PBEsol run on Pd2CuIn in P4/mmm finished: bulk modulus = 163 GPa
PBEsol run on Al5AsSb4 in Imm2, no. 44 finished: bulk modulus = 57 GPa
PBEsol+D3(BJ)-ATM run on ClFH4Mg2Rb2 in I4/mmm, no. 139 finished: bulk modulus = 43 GPa
PET-MAD-S 1.6 (machine-learned potential) run on NbV4 in R-3m, no. 166 finished: bulk modulus = 138 GPa
PBEsol run on B2Ta in R-3m, no. 166 finished: bulk modulus = 267 GPa [measured: B2Ta (AlB2-type hexagonal, P6/mmm): bulk modulus = 336.3 GPa (powder, equation of state from high-pressure X-ray diffraction)]
PBEsol run on C5PbSi4 in R3m, no. 160 finished: bulk modulus = 186 GPa
MACE-MPA-0 (machine-learned potential) run on CdMg5S2Se4 in P1, no. 1 finished: bulk modulus = 49 GPa
SevenNet-l3i5 (machine-learned potential) run on BaBiMoO6 in P312, no. 149 finished: bulk modulus = 66 GPa